DFT results

Compound  Space group  System  experiment  Functional  Remark  Highest zone-center phonon [cm⁻¹]
Ga4N3P  Amm2  -  -  PBEsol  without LO-TO splitting  588
Cs3Na2Cl5  P4/mmm  -  -  PET-MAD-S 1.6 (machine-learned potential)  without LO-TO splitting  193
iridium monosilicide (IrSi)  P2_13  -  -  PBEsol  without LO-TO splitting  356
Ti6ZnAlC2  P4/mmm  -  -  MACE-MPA-0 (machine-learned potential)  without LO-TO splitting  579
potassium bifluoride (KHF2)  I4/mcm  -  highest zone-centre phonon = 1450 cm⁻¹ (infrared absorption between 90 and 293 K)  LDA  without LO-TO splitting  1751
TlInAsCl  Fmmm  -  -  LDA  without LO-TO splitting  222
D022 TiAl3  I4/mmm  -  -  SevenNet-0 (machine-learned potential)  without LO-TO splitting  287
beta-tin  -  -1.6% uniaxial strain along [110]  unstrained Sn (beta-Sn, body-centred tetragonal, I41/amd): highest zone-centre phonon = 125.1 cm⁻¹ (300 K, Raman scattering)  PET-OMAD-S (machine-learned potential)  without LO-TO splitting  133